{"formula": "Zn2GeP2Br2", "sg": "C2", "xc": "PBE", "mean distance from the Br site to its 3 nearest neighbours [Å]": 2.734}
{"formula": "A15 Nb3Ir", "case": "+2.4% biaxial strain in the (001) plane, other dimensions held", "xc": "PBEsol", "energy relative to the unstrained cell [meV/atom]": 31.03, "mean in-plane stress, positive in tension [GPa]": 12.40}
{"formula": "TaNbCN", "sg": "P3m1", "xc": "PW91", "density of states within about 0.2 eV of the Fermi level [states/eV per atom]": 0.412, "mean Fermi velocity [10⁵ m/s]": 4.430}
{"formula": "HgZn5SeTe5", "sg": "P3m1", "xc": "PET-MAD-S 1.6 (machine-learned potential)", "elastic constant C44 [GPa]": 18.95}
{"formula": "BaSrHf2Ag4Bi4", "sg": "R3m", "xc": "PET-OMat-S (machine-learned potential)", "formation energy [eV/atom]": -0.1}
{"formula": "Ru2PtAg", "sg": "P3m1", "case": "at 4 GPa", "xc": "PET-MAD-S 1.6 (machine-learned potential)", "volume [Å³/atom]": 15}
{"formula": "rocksalt gallium mononitride", "sg": "Fm-3m", "xc": "r2SCAN", "hole mass (harmonic mean over directions) [m_e]": 0.646, "experiment": "GaN (P63mc): hole mass = 0.6 m_e (300 K)"}
{"formula": "cubic perovskite lead metastannate", "sg": "Pm-3m", "case": "started as Pm-3m", "xc": "MACE-MPA-0 (machine-learned potential)", "volume [Å³/atom]": 14, "experiment": "PbSnO3 (Fd-3m): volume = 15.39 Å³/atom (diffraction)"}
{"formula": "2H-elemental silicon", "xc": "PET-OMAD-S (machine-learned potential)", "transverse speed of sound in a polycrystal [km/s]": 4.625, "elastic Debye temperature [K]": 563.3, "experiment": "Si (cubic, Fd-3m): transverse speed of sound = 5.3 km/s, Debye temperature = 645 K (single crystal)"}
{"formula": "tetradymite-type Sb2SeTe2", "case": "+1.5% biaxial strain in the (0001) plane, other dimensions held", "xc": "PBE+D3(BJ)", "remark": "without LO-TO splitting", "highest zone-center phonon frequency [cm-1]": 175, "experiment": "unstrained Sb2SeTe2 (rhombohedral tetradymite-type, R-3m): highest zone-centre phonon = 168 cm⁻¹ (300 K, polarised micro-Raman)"}
{"formula": "K3ScCl6", "sg": "Fm-3m", "xc": "BLYP", "mean electron effective mass [m_e]": 2.95}
{"formula": "orthorhombic barium dichloride", "xc": "r2SCAN+rVV10", "remark": "doubtful: it includes the strain energy of another functional's geometry", "formation energy [eV/atom]": -3.0, "experiment": "formation enthalpy = -859.8 kJ/mol (C23, 298 K)"}
{"formula": "Ge3Si5", "sg": "Pmm2", "case": "+4.5% biaxial strain in the (001) plane", "xc": "PBEsol", "computed band gap [eV]": 0.0}
{"formula": "Hf5CN4", "sg": "R-3m", "case": "+2% uniaxial strain along [0001]", "xc": "PBEsol", "computed band gap [eV]": 0.0}
{"formula": "Cs4AgInH8", "sg": "Cmmm", "xc": "PET-OMAD-S (machine-learned potential)", "formation energy [eV/atom]": 0.0}
{"formula": "Ge2TeSe", "case": "sheet, +2% uniaxial strain along a shortest lattice vector, other dimensions held", "xc": "rSCAN", "remark": "doubtful: the k-points may have missed a band edge, or a crossing of bands", "electron affinity [eV]": 3.7}
{"formula": "Al3Te4", "sg": "Fd-3m", "case": "on the lattice of Ga3Te4", "xc": "r2SCAN", "density of states within about 0.4 eV of the Fermi level [states/eV per atom]": 0.270}
{"formula": "TlGeBrI2", "sg": "Cm", "xc": "r2SCAN", "hole mass (harmonic mean over directions) [m_e]": 0.169}
{"formula": "Bi4Se3Te3", "sg": "P2/m", "xc": "r2SCAN+D3(BJ)", "hole mass (harmonic mean over directions) [m_e]": 0.102}
{"formula": "TiCoIrAl", "sg": "P4mm", "xc": "LAK", "density of states within about 0.2 eV of the Fermi level [states/eV per atom]": 0.315, "mean Fermi velocity [10⁵ m/s]": 3.952, "spin polarisation near the Fermi level [%]": 86.83, "largest spin moment on one atom [μB]": 1.439}
{"formula": "SrAu2S4", "sg": "I4_1/a", "xc": "SevenNet-0 (machine-learned potential)", "elastic constant C44 [GPa]": 12.47, "Poisson's ratio (Hill average)": 0.401, "longitudinal speed of sound in a polycrystal [km/s]": 3.236, "transverse speed of sound in a polycrystal [km/s]": 1.317, "elastic Debye temperature [K]": 154.8}
{"formula": "potassium hexachlorotantalate(IV)", "sg": "Fm-3m", "case": "+3% uniaxial strain along [110]", "xc": "AM05", "density of states within about 0.2 eV of the Fermi level [states/eV per atom]": 0.839}
{"formula": "HfMoTiN3", "sg": "Imm2", "xc": "PBE", "density [g/cm³]": 9.552, "mean distance to the nearest neighbour [Å]": 2.153, "lattice constant a [Å]": 3.081, "lattice constant b [Å]": 4.372, "lattice constant c [Å]": 9.405, "mean distance from the Mo site to its 6 nearest neighbours [Å]": 2.226}
{"formula": "SiGe5N8", "sg": "Pm", "case": "-1% uniaxial strain along [010]", "xc": "PET-MAD-S 1.6 (machine-learned potential)", "volume [Å³/atom]": 12}